With HSE06+D3(BJ), we obtain for α-O (C2/m) (-1.5% biaxial strain in the (100) plane) a directional harmonic mean hole mass ⟨1/mh*⟩⁻¹ of 4.619 m0 and a largest atomic spin magnetic moment of 0.834 Bohr magnetons.
With r²SCAN, we obtain for tetragonal Zn5SeTe4 (I-4) an onset of the high-absorption region (α ≥ 10/μm) of 2.901 eV, a spectral reflectance at 589 nm of 26.19 %, a n(589 nm) of 3.083, an absorption index k at 589 nm of 0.191, a n(193 nm) of 1.984 and an absorption index k at 193 nm of 2.372.
Calculations on trigonal AlGeS3 (P-31m) with rev-vdW-DF2 (remark: doubtful) yield an average electron effective mass of 0.43 m0.
With HSE06, we obtain for monoclinic Ag2B2SSe3 (C2) (C2 ordered phase, 50% dissimilar pairs) a mean atomic volume of 18.2 A^3/atom.
Calculations on orthorhombic Ru3Ga2B2 (Cmmm) (+2.4% uniaxial deformation along [001]) with r²SCAN yield a lattice constant a of 3.021 Å, a lattice parameter b of 17.67 Å, a c-axis length of 2.985 Å, a theoretical density of 9.675 g/cm3, an average nearest-neighbor distance ⟨dNN⟩ of 2.246 Å and a shortest Ru–neighbor distance in the first coordination shell of 2.276 Å.
With r²SCAN, we obtain for perovskite YGaO3 (Pnma) a heat of formation of -3.05 eV/atom.
Calculations on rhombohedral CdS (R3m) with r²SCAN yield a computed direct band gap of 1.601 eV. In the lab, CdS (P63mc) shows a band gap of 2.5 eV.
Calculations on Cu4Ge2Se3S3 (Pm) with GGA-PBEsol yield a heat of formation of -0.18 eV/atom.